Formula & Space group & Case & Functional & Remark & Result & measured \\
\hline
InGaMgO$_{4}$ & R3m & - & PET-OMat-S (machine-learned potential) & - & volume 12 Å3/atom & - \\
LaZrGa$_{2}$Pb$_{2}$ & Amm2 & - & PBE & - & density of states within about 0.2 eV of the Fermi energy 0.646 states/eV per atom & - \\
palladium monosilicide (PdSi) & Fm$\bar{3}$m & under an applied pressure of 1.5 GPa & r2SCAN & - & density of states within about 0.2 eV of the Fermi energy 0.514 states/eV per atom; Fermi velocity averaged over the Fermi surface 9.807 10⁵ m/s & - \\
NaCl-type tin(II) selenide & - & - & PET-OMAD-S (machine-learned potential) & - & volume 26 Å3/atom & volume 27.27 Å³/atom (diffraction) \\
Co$_{2}$Ni$_{3}$Si$_{10}$ & I4/mmm & - & GFN1-xTB (tight binding) & - & volume 14 Å3/atom & - \\
SnSiO$_{4}$ & F$\bar{4}$3m & - & GW (G0W0@LDA) & - & calculated VBM–CBM gap 6.0 eV & - \\
WNb2CN2 & P-6m2 & - & PBEsol & - & crystallographic density D$_{x}$ 10.67 g cm⁻³; mean nearest-neighbour distance 2.183 Å; unit-cell parameter a 2.930 Å; cell length c 8.573 Å; ⟨d⟩ from the W site to its 6 NNs 2.156 Å & - \\
TiMoCSi & R3m & - & SCAN & doubtful: it includes the strain energy of another functional's geometry & heat of formation -0.4 eV/atom & - \\
Mg$_{2}$GeSiN$_{4}$ & Pc & under an applied pressure of 2.5 GPa & HSE06@PBE & - & calculated minimum vertical band gap 5.146 eV & - \\
AgAl & P$\bar{6}$m2 & under biaxial strain of +2% in the (0001) plane, other dimensions fixed & PBEsol & - & mean nearest-neighbour distance 2.787 Å; shortest center-to-vertex distance in the Al coordination polyhedron 2.787 Å; maximum first-shell bond length around aluminum 2.977 Å & - \\
HfZr$_{2}$TiO$_{8}$ & P$\bar{4}$m2 & - & LAK & - & calculated VBM–CBM gap 2.9 eV & - \\
Zr3CN & R3c & - & LAK & - & density of states within about 0.2 eV of the Fermi energy 0.733 states/eV per atom & - \\
Ni$_{4}$In$_{7}$Sb & R3m & -1.2% isotropic strain within the (0001) plane & CHGNet 0.3.0 (machine-learned potential) & - & volume 20 Å3/atom & - \\
TaWSe$_{4}$ & - & atomically thin sheet, using the TaWS$_{4}$ cell parameters & PBEsol & - & work function φ 5.4 eV & - \\
Ta$_{3}$VO$_{10}$ & P$\bar{4}$ & - & PET-MAD-S 1.6 (machine-learned potential) & - & volume 13 Å3/atom & - \\
TaReSe4 & P-6m2 & - & LDA+SOC & - & density of states within about 0.2 eV of the Fermi energy 0.766 states/eV per atom & - \\
B2 NiZn & - & uniaxial strain ∥ [001]: -2.4% & MACE-MPA-0 (machine-learned potential) & - & energy relative to the unstrained structure 0.546 meV/atom; uniaxial stress (+ tensile, − compressive) -0.721 GPa & - \\
Sc$_{2}$GeSiO$_{7}$ & C2/m & ordered C2/m structure with 100% unlike-atom pairs & r2SCAN & doubtful: it includes the strain energy of another functional's geometry & energy relative to the Cm ordering 0.744 meV/atom & - \\
BiSb$_{3}$Se$_{6}$ & - & atomically thin sheet, biaxial in-plane strain ε = +2.25% & HSE06@PBE & - & calculated VBM–CBM gap 0.8 eV & - \\
Be$_{5}$Pd & F$\bar{4}$3m & -1% isotropic strain within the (110) plane & PBE & - & crystallographic density D$_{x}$ 4.760 g cm⁻³; mean nearest-neighbour distance 2.217 Å; shortest center-to-vertex distance in the Be coordination polyhedron 2.096 Å; maximum first-shell bond length around beryllium 2.591 Å; relative change in the (110) interplanar spacing 0.370 % & unstrained Be5Pd (phase not stated): density 4.67 g/cm³ (X-ray density) \\
K$_{3}$GaO$_{3}$ & C2/m & - & PBEsol & - & unit-cell parameter a 7.082 Å; lattice constant b 11.05 Å; cell length c 6.452 Å; crystallographic density D$_{x}$ 3.159 g cm⁻³; mean nearest-neighbour distance 2.191 Å; lattice parameter β (conventional cell) 101.8 deg & - \\
gallium(III) nitride (GaN) & - & under biaxial strain of +2% in the (0001) plane, other dimensions fixed & PBEsol & without LO-TO splitting & highest Γ-point phonon frequency 651 cm-1 & unstrained GaN (P63mc): highest zone-centre phonon 692 cm⁻¹ (300 K, inelastic x-ray scattering) \\
Au$_{3}$TaS$_{2}$Te$_{2}$ & Cmm2 & -1.6% isotropic strain within the (010) plane & r2SCAN & - & calculated VBM–CBM gap 0.9 eV & - \\
LiSrTiH$_{6}$ & F$\bar{4}$3m & - & HSE06 & - & maximum spin magnetic moment on a single atom 0.770 μB & - \\